Simulation summary

crystal  space group  expt.  theory  result
Ta2Ru3Pt2  C2/m  -  r2SCAN  interband ε2 (0.5 eV) 105; interband ε2 (0.75 eV) 77; interband ε2 (1 eV) 55; interband ε2 (1.25 eV) 45; interband ε2 (1.5 eV) 40; interband ε2 (2 eV) 29
CaPt2InSn  P21/m  -  r2SCAN  unscreened plasma energy of free electrons 4.46 eV; least unscreened plasma energy over polarisations 3.64 eV; lowest plasmon 12.04 eV; plasmonic quality −ε1/ε2 at 633 nm 0.73; sunlight absorbed by an opaque piece 34 %; daylight through a 10 nm film 32 %
HgTlNaS$_{2}$  C2/m  -  r2SCAN+rVV10  nearest neighbours (Hg–S) 2.46 Å; nearest neighbours (Na–S) 2.73 Å; nearest neighbours (Tl–S) 2.93 Å
Au$_{2}$CaGe$_{2}$  I4/mmm  volume = 20.08 Å³/atom (diffraction)  r2SCAN  volume 20.4 Å³/atom
Pd$_{8}$Fe$_{2}$Te  C2/m  -  r2SCAN  mean Bader charge (Fe) 0.83 e; mean Bader charge (Pd) -0.24 e; mean Bader charge (Te) 0.30 e
UBr4Cl  P-1  -  r2SCAN+rVV10  calculated band gap 1.33 eV
Ni$_{4}$Sc$_{3}$As$_{4}$  Immm  -  r2SCAN  field gradient Vzz (Ni) 1.47 ×10²¹ V/m²; field gradient's asymmetry (Ni) 0.17; quadrupole coupling size (Ni) 5.75 MHz; highest NQR line (Ni) 2.89 MHz
AlY$_{3}$  Pm$\bar{3}$m  -  r2SCAN  magnetic moment 0.36 μB/atom